First-principles data

triclinic Cs$_{2}$Al$_{2}$O$_{9}$P$_{2}$ (space group P$\bar{1}$, no. 2)
functional: r2SCAN
V/N: 16.8 A^3/atom

rhombohedral Tl$_{2}$Zr$_{3}$C$_{2}$ (space group R$\bar{3}$m, no. 166)
functional: r2SCAN
V/N: 17.9 A^3/atom

cubic Ba$_{3}$GeO (space group Pm$\bar{3}$m, no. 221)
functional: PBE
V/N: 31.5 A^3/atom

tetragonal Bi$_{2}$YO$_{4}$Br (space group P4/mmm, no. 123)
functional: r2SCAN
V/N: 17.4 A^3/atom
experiment: volume = 17.10 Å³/atom (diffraction)

orthorhombic BaBr$_{2}$O$_{3}$ (space group Cmc2$_{1}$, no. 36)
functional: r2SCAN
V/N: 25.1 A^3/atom

cubic PdNaSb (space group F$\bar{4}$3m, no. 216)
functional: r2SCAN
V/N: 22.0 A^3/atom

cubic AgPt$_{6}$Mg (space group Fm$\bar{3}$m, no. 225)
functional: PBE
V/N: 15.8 A^3/atom

trigonal Y$_{2}$O$_{2}$CN$_{2}$ (space group P$\bar{3}$m1, no. 164)
functional: r2SCAN
V/N: 13.9 A^3/atom

cubic Sn$_{16}$Ni$_{16}$NbHf$_{15}$ (space group I$\bar{4}$3m, no. 217)
functional: r2SCAN
V/N: 18.6 A^3/atom

orthorhombic InLiF$_{4}$ (space group Pbcn, no. 60)
functional: r²SCAN+rVV10
V/N: 11.3 A^3/atom
experiment: volume = 11.54 Å³/atom (diffraction)

Pb2PtBr6 (space group P21/c)
functional: r²SCAN+rVV10
V/N: 29.2 A^3/atom

hexagonal PtNa (space group P$\bar{6}$m2, no. 187)
functional: PBE
V/N: 17.1 A^3/atom

Mg2HfZrAs4 (space group I-4m2)
functional: r2SCAN
V/N: 20.6 A^3/atom

K2Li5Pt10 (space group Amm2)
functional: PBE
V/N: 18.8 A^3/atom

tetragonal Pa$_{4}$Th (space group P4/nmm, no. 129)
functional: r2SCAN
V/N: 26.1 A^3/atom

tetragonal GaV$_{4}$Ge$_{2}$Si (space group I4/mcm, no. 140)
functional: r2SCAN
V/N: 13.9 A^3/atom

rhombohedral ThZn$_{2}$Ge$_{4}$O$_{12}$ (space group R$\bar{3}$, no. 148)
functional: HSE06
V/N: 10.8 A^3/atom

orthorhombic Ag$_{3}$Te$_{2}$S (space group Cmcm, no. 63)
functional: r²SCAN+rVV10
V/N: 26.4 A^3/atom

rhombohedral KNb$_{3}$O$_{12}$Se$_{2}$ (space group R$\bar{3}$m, no. 166)
functional: HSE06+D3
V/N: 14.4 A^3/atom

rhombohedral BeTa$_{3}$B$_{5}$ (space group R32, no. 155)
functional: r2SCAN
V/N: 9.3 A^3/atom

orthorhombic AlCuTeSe (space group I2$_{1}$2$_{1}$2$_{1}$, no. 24)
functional: HSE06+D3
V/N: 23.6 A^3/atom

cubic Ga$_{3}$Pt$_{3}$Ge$_{4}$ (space group Im$\bar{3}$m, no. 229)
functional: r2SCAN
V/N: 17.1 A^3/atom

rhombohedral SnBaAs$_{2}$O$_{6}$ (space group R$\bar{3}$m, no. 166)
functional: PBEsol
V/N: 15.1 A^3/atom

hexagonal NbKTe$_{2}$ (space group P6$_{3}$/mmc, no. 194)
functional: r²SCAN+rVV10
V/N: 27.9 A^3/atom

CaAlGeH (space group R-3m)
functional: r²SCAN+rVV10
V/N: 18.6 A^3/atom

orthorhombic LaClF$_{2}$ (space group Cmcm, no. 63)
functional: r2SCAN
V/N: 18.8 A^3/atom

TiNbMoB6 (space group P-6m2)
functional: r2SCAN
V/N: 8.8 A^3/atom

orthorhombic Sr$_{2}$PN$_{3}$ (space group Cmcm, no. 63)
functional: r2SCAN
V/N: 15.1 A^3/atom

orthorhombic SnLi$_{2}$PoO$_{6}$ (space group Pnn2, no. 34)
functional: r2SCAN
V/N: 11.6 A^3/atom

orthorhombic CuSr$_{2}$O$_{2}$I (space group Pmmn, no. 59)
functional: r²SCAN+rVV10
V/N: 25.0 A^3/atom

cubic ZnPt$_{2}$Zr (space group Fm$\bar{3}$m, no. 225)
functional: r2SCAN
V/N: 16.6 A^3/atom

Ru2FeSn (space group Fm-3m)
functional: r2SCAN
V/N: 14.8 A^3/atom
experiment: volume = 14.91 Å³/atom (diffraction)